* Hg4Zn4S7Se (P3m1): r²SCAN+D3(BJ) formation energy per atom -0.59 eV/atom
* Al$_{2}$AsBi (P3m1): DFT (LDA) formation energy per atom -0.17 eV/atom
* barium titanium tantalum oxide Ba$_{2}$TiTaO$_{6}$ (P4/mmm): DFT-PBEsol formation energy per atom -3.14 eV/atom
* Li2AgIn (F-43m): PET-OMAD-S (machine-learned potential) formation energy per atom -0.31 eV/atom
* Cs2SiF6 (Fm-3m): SevenNet-0 (machine-learned potential) formation energy per atom -3.14 eV/atom; vs experiment: formation enthalpy -2801 kJ/mol, or -3.226 eV/atom (298 K)
* B2 RuTi (Pm$\bar{3}$m): DFT-r2SCAN formation energy per atom -0.85 eV/atom; vs experiment: formation enthalpy -154 kJ/mol, or -0.7981 eV/atom (calorimetry)
* AlZrN2 (P-3m1): DFT-PBE (remark: doubtful: it includes the strain energy of another functional's geometry) formation energy per atom -1.13 eV/atom
* ordered Si$_{0.5}$Sn$_{0.5}$ (R3m): LDA+SOC (remark: doubtful: it includes the strain energy of another functional's geometry) formation energy per atom 0.19 eV/atom
* intermetallic CaMg$_{2}$ (I4/mmm): DFT-PBEsol formation energy per atom -0.06 eV/atom; vs experiment: CaMg2 (P63/mmc): formation enthalpy -39.3 kJ/mol
* ordered Sn$_{0.125}$Si$_{0.375}$Ge$_{0.5}$ (P3m1): DFT-PBEsol formation energy per atom 0.07 eV/atom
* silver zinc indium telluride AgZn$_{2}$InTe$_{4}$ (I$\bar{4}$2m): DFT-PBE (remark: doubtful: it includes the strain energy of another functional's geometry) formation energy per atom -0.34 eV/atom
* beta1-NiZn (P4/mmm): DFT-PBEsol formation energy per atom -0.27 eV/atom
* CeZnCuO4 (I4mm): DFT-PBEsol formation energy per atom -1.89 eV/atom
* rutile TiO2 (P42/mnm): LAK (remark: doubtful: it includes the strain energy of another functional's geometry) formation energy per atom -3.42 eV/atom; vs experiment: formation enthalpy -945 kJ/mol (rutile, 298 K)
* HfNbN2 (I41/amd): PET-OMAD-S (machine-learned potential) formation energy per atom -1.57 eV/atom
* GdNi2Ge (P63/mmc): PBE+U formation energy per atom -0.51 eV/atom
* I$_{2}$OTeV$_{2}$ (Pmm2): r²SCAN+rVV10 formation energy per atom -1.04 eV/atom
* CuGaO$_{2}$ (copper gallium oxide) (Cmc2$_{1}$): DFT (LDA) (remark: doubtful: it includes the strain energy of another functional's geometry) formation energy per atom -1.24 eV/atom
* zinc titanium molybdenum oxide ZnTiMoO$_{6}$ (Cm): DFT-PBEsol (remark: doubtful: it includes the strain energy of another functional's geometry) formation energy per atom -2.18 eV/atom
* ordered Sn$_{0.2}$Si$_{0.8}$C (I$\bar{4}$m2): DFT-PBE formation energy per atom 0.01 eV/atom
* Sc2Te2Se (I-4m2): SevenNet-0 (machine-learned potential) formation energy per atom -1.16 eV/atom
* hafnium tungsten silicide HfWSi (F$\bar{4}$3m): DFT-PBEsol formation energy per atom 0.55 eV/atom
* Au$_{2}$Cl$_{3}$Cs$_{2}$I$_{3}$ (Fmm2): DFT-PBEsol (remark: doubtful: it includes the strain energy of another functional's geometry) formation energy per atom -0.98 eV/atom
* Co4Ti4Ge7 (I4/mmm): DFT-PBE formation energy per atom -0.51 eV/atom
* intermetallic TiMoCu$_{2}$ (P4mm): optB88-vdW (remark: doubtful: it includes the strain energy of another functional's geometry) formation energy per atom 0.08 eV/atom
* MgPbSSe (Pmm2): PET-MAD-S 1.6 (machine-learned potential) formation energy per atom -0.95 eV/atom
* intermetallic NiPtCuAl (F$\bar{4}$3m): PET-OMat-S (machine-learned potential) formation energy per atom -0.46 eV/atom
* C$_{8}$NbSi$_{7}$ (P3m1): DFT-PBE formation energy per atom -0.16 eV/atom
* LaPt5 (P6/mmm): AM05 (remark: doubtful: it includes the strain energy of another functional's geometry) formation energy per atom -0.72 eV/atom
* silver aluminum selenide AgAl$_{5}$Se$_{8}$ (F$\bar{4}$3m): RPBE formation energy per atom -0.77 eV/atom
* C15 Al$_{2}$Sr: MACE-MPA-0 (machine-learned potential) formation energy per atom -0.26 eV/atom
* ordered Sn$_{0.5}$Si$_{0.5}$O$_{2}$ (Cmmm): DFT-r2SCAN (remark: doubtful: it includes the strain energy of another functional's geometry) formation energy per atom -2.21 eV/atom